First-principles data

Calculations on Al6P3As2Sb (P3m1) with PBE0 yield a calculated band gap of 1.77 eV.
When unstrained MgO (magnesia, Fm-3m) is measured, the band gap is 7.8 eV. With DFT-r2SCAN, we obtain for wurtzite magnesium oxide (P63mc) (biaxial ε∥ = +3%, (11-20) plane) a calculated band gap of 4.12 eV.
In experiments on unstrained Y2O3 (cubic bixbyite, Ia-3), the optical gap is 5.71 eV (powder, diffuse reflectance). Calculations on A-type yttrium oxide (biaxial ε∥ = -2%, (10-10) plane) with DFT (LDA) yield a calculated band gap of 4.10 eV.
When VO2 (P21/c) is measured, the band gap is 0.6 eV. Calculations on vanadium dioxide(R) with r2SCAN+D3(BJ)-ATM yield a calculated band gap of 0.00 eV.
Experiment gives Ga0.25Al0.75N (alloy, wurtzite, P63mc) a band gap of 5.25 eV (film, 300 K, deep-UV photoluminescence). With HSE06@PBE, we obtain for ordered Ga0.25Al0.75N (Pm) (biaxial ε∥ = -1%, (010) plane) a calculated band gap of 4.98 eV.
In the lab, AlP (F-43m) shows a band gap of 2.45 eV (300 K). With TASK, we obtain for zinc-blende AlP (F-43m) a calculated band gap of 2.52 eV.
With DFT-PBEsol, we obtain for SnSi3C2Ge2 (Amm2) a calculated band gap of 0.00 eV.
With DFT-PBE, we obtain for Al3B2N3Sb2 (R3m) (at 4 GPa) a calculated band gap of 0.00 eV.
When SrTiO3 (perovskite, Pm-3m) is measured, the band gap is 3.25 eV (ellipsometry). With PBEsol+U, we obtain for SrTiO3 (strontium titanate) (R3m) a calculated band gap of 2.18 eV.
With optB88-vdW, we obtain for the zirconium lead telluride ZrPbTe4 (Cmc21) a calculated band gap of 0.00 eV.
With HSE06@PBE, we obtain for BaPbN2C2S2Cl2 (Pm) (under uniaxial strain of -2.4% in the [010] direction, other dimensions fixed) a calculated band gap of 3.87 eV.
With mBJ, we obtain for Bi2Os2O7 pyrochlore (biaxial ε∥ = +1.5%, (001) plane) a calculated band gap of 0.00 eV.
Calculations on AlSbP2Br2 (P2/m) (at 4 GPa) with DFT-PBEsol yield a calculated band gap of 0.00 eV.
Experiment gives BP (sphalerite) a band gap of 2.1 eV (298 K, approximate). Calculations on rock-salt boron phosphide with rSCAN yield a calculated band gap of 0.00 eV.
With PBE0@PBE, we obtain for the indium gallium aluminum nitride In2Ga3Al3N8 (Pm) (biaxial ε∥ = -1%, (100) plane) a calculated band gap of 3.34 eV.
Calculations on MoNbS2Se2 (P3m1) with PBE+D3(BJ) yield a calculated band gap of 0.00 eV.
Calculations on ordered Sn0.25Si0.25Ge0.5 (P-4m2) (biaxial ε∥ = +1%, (001) plane) with DFT (LDA) yield a calculated band gap of 0.00 eV.
As measured, YPtSb (F-43m) has a band gap of 0.16 eV (high-temperature resistivity). Calculations on half-Heusler yttrium platinum antimonide with AM05 yield a calculated band gap of 0.39 eV.
Calculations on Ge2CO2 (I-4m2) (biaxial ε∥ = +1%, (001) plane) with GW (G0W0@PBE) yield a calculated band gap of 2.72 eV.
Experiment gives Sr2CaWO6 (P21/c) at ambient pressure a band gap of 3.6 eV (powder, diffuse reflectance). Calculations on cubic double perovskite Sr2CaWO6 (at 6 GPa) with HSE06@PBE yield a calculated band gap of 4.73 eV.
Calculations on W3MoS2Se6 (Pm) with DFT-HSE06 yield a calculated band gap of 1.30 eV.
With DFT-PBE, we obtain for ordered Mg0.125Zn0.875O (Pm) (uniaxially strained by +1.6% along [010]) a calculated band gap of 0.96 eV.
Calculations on CdZn2Te3 (P3m1) (+1% uniaxial strain along [1-100]) with HSE06@PBE yield a calculated band gap of 1.44 eV.
With DFT-HSE06, we obtain for Pb2ZrHfO6 (P4mm) a calculated band gap of 3.24 eV.
With HSE06@PBE, we obtain for LaB2O4Cl (P-1) (at 8 GPa) a calculated band gap of 7.86 eV.
Experiment gives Pb0.5Sr0.5TiO3 (alloy) an optical gap of 3.55 eV (film). Calculations on the strontium lead titanium oxide SrPbTi2O6 (I-42m) with DFT-PBE yield a calculated band gap of 1.77 eV.
In experiments on unstrained CdS (sphalerite, F-43m), the band gap is 2.42 eV (298 K). Calculations on zinc-blende cadmium sulfide (under uniaxial strain of +3% in the [001] direction, other dimensions fixed) with PBEsol+D3(BJ) yield a calculated band gap of 1.14 eV.
As measured, Mg (phase not stated) has a band gap of 0 eV (a metal, no gap). With DFT-PBEsol, we obtain for Mg (C2/m) a calculated band gap of 0.00 eV.
Measurements on ZnGeN2 (Pna21) find a band gap of 3.2 eV. With DFT-HSE06, we obtain for ZnGeN2 (P3m1) a calculated band gap of 0.46 eV.
Calculations on WNbSi4 (I41/amd) with DFT-PBEsol yield a calculated band gap of 0.00 eV.
With DFT-PBE, we obtain for PdAu2InSn intermetallic (P3m1) (lattice fixed to that of CoAu2InSn) a calculated band gap of 0.00 eV.
Calculations on the cesium lithium vanadium sulfide Cs2LiVS4 (Fddd) (uniaxially strained by +1.2% along [010]) with DFT-PBE yield a calculated band gap of 1.63 eV.